Computed values

Measurements on K3TeF (Pm-3m) find a = 5.255 Å (powder X-ray diffraction). r2SCAN meta-GGA predicts that K3TeF (space group Pm-3m) has an a-axis length of 5.256 Å, a density ρ of 3.018 g/cm3 and a nearest-neighbor distance averaged over all atoms of 2.846 Å.
r2SCAN meta-GGA predicts that Ag$_{4}$Au$_{5}$Zn (space group P2/m) (-0.5% uniaxial strain along [100]) has an a-axis length of 7.111 Å, a unit-cell parameter b of 2.904 Å, a unit-cell parameter c of 8.481 Å, a density ρ of 14.43 g/cm3, a nearest-neighbor distance averaged over all atoms of 2.799 Å and a shortest Ag–neighbor distance in the first coordination shell of 2.844 Å.
r2SCAN meta-GGA gives Sc$_{6}$HfZrO$_{2}$ (space group Cm) an a-axis length of 10.31 Å, a unit-cell parameter b of 6.465 Å, a unit-cell parameter c of 5.713 Å, a density ρ of 4.983 g/cm3, a nearest-neighbor distance averaged over all atoms of 2.310 Å and a conventional unit cell angle β of 90.02 deg.
r2SCAN meta-GGA gives ZrTi$_{2}$PtSi$_{4}$ (space group Pm) (+0.8% biaxial strain in the (001) plane) an a-axis length of 4.945 Å, a unit-cell parameter b of 3.722 Å, a unit-cell parameter c of 7.019 Å, a density ρ of 6.354 g/cm3, a nearest-neighbor distance averaged over all atoms of 2.477 Å and a shortest Ti–neighbor distance in the first coordination shell of 2.540 Å.
r2SCAN meta-GGA gives V$_{6}$Cr$_{2}$Mo$_{3}$In (space group Immm) (at 3 GPa) an a-axis length of 4.283 Å, a unit-cell parameter b of 6.082 Å, a unit-cell parameter c of 12.73 Å, a density ρ of 8.134 g/cm3, a nearest-neighbor distance averaged over all atoms of 2.548 Å and a shortest Mo–neighbor distance in the first coordination shell of 2.528 Å.
HSE06 hybrid DFT predicts that Ga$_{2}$SiGeO$_{6}$ (space group P31m) has an a-axis length of 4.908 Å, a unit-cell parameter c of 5.760 Å, a density ρ of 4.646 g/cm3, a nearest-neighbor distance averaged over all atoms of 1.766 Å, a shortest O–neighbor distance in the first coordination shell of 1.643 Å and a first-shell O bond distance (max.) of 1.944 Å.
Measurements on Al (phase not stated) at ambient pressure find a density of 2.7 g/cm³ (293 K, cubic). r2SCAN meta-GGA gives bcc aluminum (at 2.5 GPa) an a-axis length of 3.154 Å, a density ρ of 2.856 g/cm3, a nearest-neighbor distance averaged over all atoms of 2.732 Å, a shortest Al–neighbor distance in the first coordination shell of 2.732 Å, a first-shell Al bond distance (max.) of 2.732 Å and a dilatation ΔV/V of -2.822 %.
As measured, Cs2SiF6 (Fm-3m) has a = 8.89 Å. HSE06 hybrid DFT gives Cs2SiF6 (space group Fm-3m) an a-axis length of 9.009 Å, a density ρ of 3.706 g/cm3, a nearest-neighbor distance averaged over all atoms of 2.039 Å, a shortest Si–neighbor distance in the first coordination shell of 1.697 Å and a first-shell Si bond distance (max.) of 1.697 Å.
As measured, C2N2Se3 (Pnma) has a = 10.14, b = 13.451, c = 4.514 Å (diffraction structure refinement, on the paper's own axes). r2SCAN+D3(BJ) predicts that C$_{2}$N$_{2}$Se$_{3}$ (space group Pnma) (at 3 GPa) has an a-axis length of 9.525 Å, a unit-cell parameter b of 12.80 Å, a unit-cell parameter c of 4.185 Å, a density ρ of 3.761 g/cm3, a nearest-neighbor distance averaged over all atoms of 1.520 Å and a shortest Se–neighbor distance in the first coordination shell of 1.824 Å.
DFT (PBEsol) gives Fe$_{2}$CoNi (space group I4/mmm) an a-axis length of 3.541 Å, a unit-cell parameter c of 6.864 Å, a density ρ of 8.850 g/cm3 and a nearest-neighbor distance averaged over all atoms of 2.466 Å.
Experiment gives Mo2As3 (C2/m) b = 3.235, c = 9.643 Å (quoted from ICSD 43184, on the paper's own axes). r2SCAN meta-GGA predicts that Mo2As3 (space group C2/m) has an a-axis length of 13.39 Å, a unit-cell parameter b of 3.278 Å, a unit-cell parameter c of 9.658 Å, a density ρ of 7.940 g/cm3, a nearest-neighbor distance averaged over all atoms of 2.508 Å and a conventional unit cell angle β of 124.7 deg.
Measurements on FeGe2 (I4/mcm) find a = 5.899, c = 4.991 Å (Fe2B type) and a density of 7.7 g/cm³ (tetragonal). r2SCAN meta-GGA gives CuAl2-type iron digermanide an a-axis length of 5.920 Å, a unit-cell parameter c of 4.909 Å, a density ρ of 7.766 g/cm3, a nearest-neighbor distance averaged over all atoms of 2.521 Å, a shortest Fe–neighbor distance in the first coordination shell of 2.454 Å and a first-shell Fe bond distance (max.) of 2.554 Å.
HSE06+D3 gives Ga8TeSe4S3 (space group P3m1) (-1.6% biaxial strain in the (0001) plane) an a-axis length of 3.672 Å, a unit-cell parameter c of 32.79 Å, a density ρ of 4.759 g/cm3, a nearest-neighbor distance averaged over all atoms of 2.412 Å, a shortest Te–neighbor distance in the first coordination shell of 2.564 Å and a first-shell Te bond distance (max.) of 2.564 Å.
r2SCAN+D3(BJ) predicts that InGa$_{3}$Tl$_{4}$Se$_{8}$ (space group P3m1) (+1% biaxial strain in the (0001) plane) has an a-axis length of 3.997 Å, a unit-cell parameter c of 32.92 Å, a density ρ of 6.465 g/cm3, a nearest-neighbor distance averaged over all atoms of 2.612 Å, a shortest In–neighbor distance in the first coordination shell of 2.633 Å and a first-shell In bond distance (max.) of 2.790 Å.
DFT (PBEsol) predicts that Fe6BGe2 (space group P-62m) has an a-axis length of 6.226 Å, a unit-cell parameter c of 2.944 Å, a density ρ of 8.253 g/cm3 and a nearest-neighbor distance averaged over all atoms of 2.248 Å.
r2SCAN meta-GGA gives CuSbAs$_{2}$ (space group I-42d) (+1.5% biaxial strain in the (001) plane) an a-axis length of 5.857 Å, a unit-cell parameter c of 11.44 Å, a density ρ of 5.672 g/cm3, a nearest-neighbor distance averaged over all atoms of 2.453 Å, a shortest Sb–neighbor distance in the first coordination shell of 2.668 Å and a first-shell Sb bond distance (max.) of 2.668 Å.
HSE06 hybrid DFT gives Cs$_{2}$NaNF$_{6}$ (space group Fm-3m) (at 6 GPa) an a-axis length of 8.298 Å, a density ρ of 4.845 g/cm3, a nearest-neighbor distance averaged over all atoms of 2.083 Å, a shortest Cs–neighbor distance in the first coordination shell of 2.947 Å, a first-shell Cs bond distance (max.) of 2.947 Å and a dilatation ΔV/V of -10.75 %.
In the lab, unstrained SnS (herzenbergite, Pnma) shows a density of 5.22 g/cm³. HSE06 hybrid DFT gives tin monosulfide (SnS) (space group P2$_{1}$/m) (+1.5% biaxial strain in the (010) plane) an a-axis length of 4.403 Å, a unit-cell parameter b of 3.985 Å, a unit-cell parameter c of 6.088 Å, a density ρ of 4.923 g/cm3, a nearest-neighbor distance averaged over all atoms of 2.630 Å and a shortest S–neighbor distance in the first coordination shell of 2.630 Å.
DFT (PBEsol) predicts that Fe$_{4}$Ni$_{5}$ (space group I4/m) has an a-axis length of 8.658 Å, a unit-cell parameter c of 2.603 Å, a density ρ of 8.797 g/cm3, a nearest-neighbor distance averaged over all atoms of 2.424 Å, a shortest Ni–neighbor distance in the first coordination shell of 2.419 Å and a first-shell Ni bond distance (max.) of 2.883 Å.
r2SCAN meta-GGA predicts that CrTa$_{4}$NbB$_{6}$ (space group P2/m) has an a-axis length of 5.532 Å, a unit-cell parameter b of 3.203 Å, a unit-cell parameter c of 7.833 Å, a density ρ of 11.17 g/cm3, a nearest-neighbor distance averaged over all atoms of 2.232 Å and a conventional unit cell angle β of 90.17 deg.
r2SCAN meta-GGA predicts that Rh$_{3}$NiAl$_{6}$ (space group Amm2) (at 4 GPa) has an a-axis length of 4.331 Å, a unit-cell parameter b of 4.330 Å, a unit-cell parameter c of 14.03 Å, a density ρ of 6.684 g/cm3, a nearest-neighbor distance averaged over all atoms of 2.519 Å and a shortest Rh–neighbor distance in the first coordination shell of 2.492 Å.
r2SCAN meta-GGA predicts that CuPtO$_{3}$ (space group Cmmm) has an a-axis length of 7.000 Å, a unit-cell parameter b of 9.894 Å, a unit-cell parameter c of 3.136 Å, a density ρ of 9.378 g/cm3 and a nearest-neighbor distance averaged over all atoms of 1.960 Å.
HSE06+D3 predicts that WMo$_{2}$S$_{2}$Se$_{4}$ (space group Cm) (-2.4% biaxial strain in the (001) plane) has an a-axis length of 15.56 Å, a unit-cell parameter b of 3.148 Å, a unit-cell parameter c of 7.524 Å, a density ρ of 7.419 g/cm3, a nearest-neighbor distance averaged over all atoms of 2.441 Å and a shortest Se–neighbor distance in the first coordination shell of 2.485 Å.
r2SCAN meta-GGA gives MgZnO$_{2}$ (space group C2/m) (+1.5% biaxial strain in the (001) plane) an a-axis length of 19.94 Å, a unit-cell parameter b of 3.043 Å, a unit-cell parameter c of 5.137 Å, a density ρ of 5.203 g/cm3, a nearest-neighbor distance averaged over all atoms of 2.108 Å and a shortest Zn–neighbor distance in the first coordination shell of 2.117 Å.